OFR2 predicts that Zr3ScAu4 (I4mm) has a volume of 19.5 Å³ per atom.
r2SCAN+D4 predicts that Au2GaBS4 (I-4) has a volume of 18.3 Å³ per atom.
PET-OMat-S (machine-learned potential) gives TaCuGe$_2$ (P4/nmm) a volume of 15.5 Å³ per atom.
PET-MAD-S 1.6 (machine-learned potential) predicts that Al6SbAs5 (Cm) has a volume of 24.7 Å³ per atom.
DFT-LDA predicts that scheelite lanthanum niobate has a volume of 13.4 Å³ per atom. In experiments on LaNbO4 (C2/c), the volume is 13.85 Å³/atom (diffraction).
optB88-vdW gives RuPtAl$_2$ (P4/mmm) a volume of 13.9 Å³ per atom.
DFT-LDA predicts that Ge7S5SeTe (R3m) has a volume of 20.2 Å³ per atom.
SOGGA gives MgScTiCSn (Pmmm) (+1.5% uniaxial strain along [010]) a volume of 16.6 Å³ per atom.
DFT-LDA gives Hf$_2$CoSn$_3$ (Cmmm) a volume of 21.9 Å³ per atom.
PET-OMat-S (machine-learned potential) gives NaCaLuH$_6$ (P$\bar{6}$) (-0.5% biaxial strain in the (0001) plane) a volume of 10.8 Å³ per atom.
GGA-PBEsol predicts that Hg3AsClI2 (Pm) has a volume of 32.4 Å³ per atom.
HSE06 hybrid DFT gives AgAuGa$_2$Se$_4$ (I$\bar{4}$) a volume of 24.9 Å³ per atom.
GGA-PBEsol predicts that K$_5$PS (P4/mmm) has a volume of 31.5 Å³ per atom.
GFN1-xTB (tight binding) gives diamond-cubic Ge (Fd-3m) (at 3 GPa) a volume of 23.5 Å³ per atom. As measured, Ge (Fd-3m) at ambient pressure has a volume of 22.63 Å³/atom (diffraction).
Stillinger-Weber (force field) predicts that Cd$_4$ZnS$_3$Se$_2$ (R3m) has a volume of 25.0 Å³ per atom.
HSE06 hybrid DFT gives TiGe3O8 (C222) a volume of 10.6 Å³ per atom.
r2SCAN meta-GGA gives α-strontium disilicide a volume of 23.3 Å³ per atom. In experiments on it, the volume is 23.04 Å³/atom (diffraction).
r2SCAN meta-GGA predicts that GaAlP$_2$ (R3m) has a volume of 20.4 Å³ per atom.
MACE-MPA-0 (machine-learned potential) gives LaRhNiP$_2$ (I$\bar{4}$m2) a volume of 16.1 Å³ per atom.
r2SCAN+SOC predicts that Ca$_6$PtAg (Amm2) (+0.75% uniaxial strain along [010]) has a volume of 32.4 Å³ per atom.
HISS predicts that Sr$_4$Sc$_4$In$_3$Ga (I4mm) (+1% uniaxial strain along [110]) has a volume of 31.9 Å³ per atom.
GGA-PBEsol predicts that Pt$_2$InF$_8$ (C2/m) (+2% biaxial strain in the (010) plane) has a volume of 15.4 Å³ per atom.
BLYP predicts that rock-salt NbC (Fm-3m) has a volume of 11.7 Å³ per atom. Experiment gives it a volume of 11.16 Å³/atom (diffraction).
SevenNet-0 (machine-learned potential) predicts that Mg$_2$AlNbO$_6$ (Fm$\bar{3}$m) has a volume of 11.2 Å³ per atom.
r2SCAN meta-GGA predicts that InAl$_2$BAs$_4$ (R3m) has a volume of 22.0 Å³ per atom.
r2SCAN meta-GGA gives Sc2In3AlN6 (Cmmm) a volume of 11.6 Å³ per atom.
HSE06 hybrid DFT gives Pb$_2$MgS$_2$Se (P$\bar{3}$m1) a volume of 24.4 Å³ per atom.
HSE06 hybrid DFT gives MgAgAs-type TiPtGe (-1% uniaxial strain along [001]) a volume of 17.3 Å³ per atom.
DFT-LDA gives Bi$_2$Br$_4$ICl (Cm) a volume of 33.8 Å³ per atom.
HISS gives In$_4$AlN$_5$ (R3m) (-3% uniaxial strain along [1-100]) a volume of 14.0 Å³ per atom.
DFT-LDA predicts that Mo2Si3C5 (R3m) has a volume of 11.0 Å³ per atom.
MACE-MPA-0 (machine-learned potential) predicts that CsI3 (R-3m) has a volume of 51.7 Å³ per atom. Experimentally, CsI3 (Pnma) has a volume of 47.45 Å³/atom (diffraction).